Computed values

1. monoclinic CaPb$_{3}$Ge$_{2}$O$_{8}$ (C2, #5), +1% uniaxial strain along [010], other dimensions held: PBEsol strain energy 0.508 meV/atom, applied uniaxial stress (σ > 0 for tension) 1.055 GPa
2. NaAlGeSe4 (I-4): HSE06 formation enthalpy -0.82 eV/atom
3. orthorhombic HfNb$_{2}$Pd$_{15}$Si$_{3}$ (Cmmm, #65), -0.8% uniaxial strain along [010]: PET-OMAD-S (machine-learned potential) V/N 15.0 Å³/atom
4. NiFe2TiO6 (R3): PBEsol wavenumber of the lowest-lying optical phonon at the Brillouin zone centre (negative if imaginary) 150.9 cm⁻¹
5. orthorhombic Ga$_{5}$PAs$_{4}$ (Imm2, #44): HSE06@PBE theoretical band gap 1.50 eV [observed: GaP0.2As0.8 (alloy, F-43m): band gap 1.67 eV (polycrystal, 1e+17 carriers per cm³, 300 K, direct, electroreflectance)]
6. monoclinic SrBiO$_{3}$ (P2$_{1}$/c, #14), +1.5% biaxial strain in the (010) plane: M06-HF strong-absorption onset (α = 10 μm⁻¹) 7.586 eV, optical reflectance for 589 nm light 9.612 %, RI at 589 nm 1.899, extinction coefficient at 589 nm 0.000, RI at 193 nm 2.252, extinction coefficient at 193 nm 0.000
7. orthorhombic In$_{4}$GaB$_{2}$Sb$_{7}$ (Imm2, #44): HSEsol theoretical band gap 0.00 eV
8. orthorhombic Ge$_{3}$Se$_{2}$S (Amm2, #38): HSE06 theoretical band gap 0.00 eV
9. triclinic C$_{6}$H$_{14}$P$_{4}$O$_{4}$Te$_{2}$ (P$\bar{1}$, #2), -2.4% biaxial strain in the (001) plane: r2SCAN+D3(BJ) harmonic mean of the directional hole effective masses 1.775 m0
10. rhombohedral BaCa$_{3}$Rh$_{6}$Cu$_{2}$ (R3m, #160), -2.4% uniaxial strain along [0001]: r2SCAN mean ε$_{trans}$ 0.646 %
11. Bi2GeO5 (Cmc21), +2% biaxial strain in the (100) plane: DD-r2SCANH theoretical minimum direct energy gap 4.250 eV [observed: Bi2GeO5 (orthorhombic, Cmc21): optical gap 3.35 eV (powder, nanostructure, from absorption edge near 370 nm, nanosheet microflowers, UV-vis diffuse reflectance)]
12. Mg5Y (P4/mmm): BEEF-vdW formation enthalpy -0.04 eV/atom
13. pyrite-type SiO$_{2}$: r2SCAN theoretical band gap 5.35 eV [observed: SiO2 (amorphous, fused silica): band gap 9.0 eV (298 K)]
14. A15 Nb$_{3}$Au: PBEsol Poisson's ratio ν$_{H}$ in the Hill approximation 0.346, polycrystalline longitudinal sound velocity 5.071 km s⁻¹, aggregate shear-wave velocity V$_{S}$ 2.463 km s⁻¹, θ$_{D}$ from the mean sound velocity 318.4 K [observed: Debye temperature 280 K (A15, calorimetric)]
15. tetragonal Hf$_{4}$Fe$_{3}$Zn (P4/mmm, #123): vdW-DF-cx (remark: doubtful) density of states within about 0.2 eV of the Fermi energy 0.560 states/eV per atom
16. tetragonal WAsBi (I4/mmm, #139): r2SCAN+rVV10 density of states within about 0.2 eV of the Fermi energy 0.667 states/eV per atom
17. tetragonal NbMo$_{2}$SiN$_{2}$ (P4mm, #99): r2SCAN V/N 12.3 Å³/atom
18. monoclinic NaLiMgZrSe$_{4}$ (P2/m, #10): AK13 theoretical band gap 1.19 eV
19. monoclinic ZrTi$_{3}$Pd$_{4}$In$_{2}$Sb$_{2}$ (C2, #5): PBEsol (remark: doubtful) electron effective mass 1.04 m0
20. tetragonal Cu$_{2}$HgSiSe$_{4}$ (I$\bar{4}$2m, #121): HSE06 formation enthalpy -0.43 eV/atom
21. ZrTi2V6 (C2/m): LDA theoretical band gap 0.00 eV
22. monoclinic PdTeO$_{3}$ (P2$_{1}$/m, #11): N12 (remark: doubtful) mean high-frequency relative permittivity 6.601, direction-averaged n(0) 2.569
23. Zr3NbAl2C2 (P-3m1), P-3m1 order with 17% unlike pairs: WC (remark: doubtful: it includes the strain energy of another functional's geometry) formation enthalpy -0.70 eV/atom
24. tetragonal Mn$_{6}$GaSn (P4/mmm, #123): PBEsol (remark: not the ground state; doubtful) compression modulus 141 GPa
25. hexagonal CdScAu (P$\bar{6}$2m, #189): r2SCAN-L density of states within about 0.2 eV of the Fermi energy 0.755 states/eV per atom
26. rhombohedral PtRuGe2Si2 (R-3m): SevenNet-l3i5 (machine-learned potential) V/N 16.5 Å³/atom
27. Pd2CuSn (Fm-3m): AM05 (remark: doubtful: it includes the strain energy of another functional's geometry) formation enthalpy -0.42 eV/atom
28. Ni3Si4 (C2/m), +2.4% biaxial strain in the (010) plane: PBEsol (remark: doubtful: the k-mesh, or the interpolation on it, may be too coarse) density of states within about 0.2 eV of the Fermi energy 0.320 states/eV per atom
29. tetragonal TiFe$_{2}$Sn (P4/mmm, #123): rVV10 V/N 14.1 Å³/atom [observed: TiFe2Sn (Fm-3m): volume 13.96 Å³/atom (diffraction)]
30. PdAu2In2 (P-3m1), on the lattice of CoAu2In2: r2SCAN density of states within about 0.2 eV of the Fermi energy 0.347 states/eV per atom
31. PtCuF4 (Immm), +3% uniaxial strain along [100], other dimensions held: r2SCAN average distance from each atom to its closest neighbor 1.944 Å, distance from platinum to the closest atom in its first coordination shell 1.978 Å, longest Pt–X distance (X = first-shell neighbor) 1.996 Å
32. rhombohedral CaScS$_{2}$ (R$\bar{3}$m, #166): HSE12s density of states within about 0.2 eV of the Fermi energy 0.343 states/eV per atom, mean carrier speed at the Fermi energy 6.215 10⁵ m/s, Voigt–Reuss–Hill shear modulus 58.42 GPa, Hill-averaged Young's modulus 142.3 GPa, C$_{11}$ 156.9 GPa, C$_{12}$ 40.31 GPa